Calculated properties

GGA-PBEsol run on Ta2LiKO6 (space group Cmmm) finished: theoretical smallest valence-to-conduction band gap at the same k-point = 2.334 eV
rSCAN run on SnPtS3Se (space group P3m1), in the unit cell of TaSnS3Se finished: theoretical smallest valence-to-conduction band gap at the same k-point = 1.564 eV
HSEsol run on ordered AlP0.5Sb0.5 (space group R3m), at a pressure of 0.5 GPa finished: theoretical smallest valence-to-conduction band gap at the same k-point = 1.052 eV
PBE+D3 run on ordered Bi2Se1.5Te1.5 (space group Pm), +1.5% (001) biaxial strain, out-of-plane dimension fixed finished: theoretical smallest valence-to-conduction band gap at the same k-point = 0.676 eV
AM05 run on Ba3ZrTi2O9 (space group P4mm), at 15 GPa finished: theoretical smallest valence-to-conduction band gap at the same k-point = 1.938 eV
LDA run on CdSnSe2 (space group P3m1) finished: theoretical smallest valence-to-conduction band gap at the same k-point = 1.197 eV
r²SCAN+rVV10 run on GeSiCSn (space group Pmn21), +2% uniaxial strain along [001], other dimensions held finished: theoretical smallest valence-to-conduction band gap at the same k-point = 0.387 eV
GGA-PBEsol run on PbCsBr2Cl (space group P4/mmm), +0.8% (100) biaxial strain finished: theoretical smallest valence-to-conduction band gap at the same k-point = 1.515 eV; vs experimental value: unstrained PbCsBr2Cl (alloy, Pnma): band gap = 2.59 eV
HSE06@PBE run on ordered Hf0.25Zr0.75O2 (space group Pm), +1.2% (001) biaxial strain finished: theoretical smallest valence-to-conduction band gap at the same k-point = 6.320 eV
B3LYP run on Ca3AsSb (space group Pmm2), +1% (001) biaxial strain finished: theoretical smallest valence-to-conduction band gap at the same k-point = 1.796 eV
B3PW91 run on ordered Ge0.625Si0.375 (space group R3m), uniaxially strained by +0.75% along [0001] finished: theoretical smallest valence-to-conduction band gap at the same k-point = 1.816 eV
r²SCAN0 run on InScY2N4 (space group C2/m), uniaxially strained by -2.4% along [001] finished: theoretical smallest valence-to-conduction band gap at the same k-point = 3.330 eV
GGA-PBEsol run on ordered Mg0.25Zn0.75O (space group P3m1) finished: theoretical smallest valence-to-conduction band gap at the same k-point = 1.003 eV; vs experimental value: Mg0.25Zn0.75O (alloy, P63mc): band gap = 3.83 eV (film, optical absorption)
HSE06@PBE run on Ba3Sn2 (space group P43212), -1% uniaxial strain along [001] finished: theoretical smallest valence-to-conduction band gap at the same k-point = 0.999 eV
vdW-DF-C09 run on fluorite HfO2 finished: theoretical smallest valence-to-conduction band gap at the same k-point = 3.749 eV; vs experimental value: HfO2 (phase not stated): smallest direct gap = 5.9 eV
r²SCAN run on AlB3As4 (space group P-6m2) finished: theoretical smallest valence-to-conduction band gap at the same k-point = 0.676 eV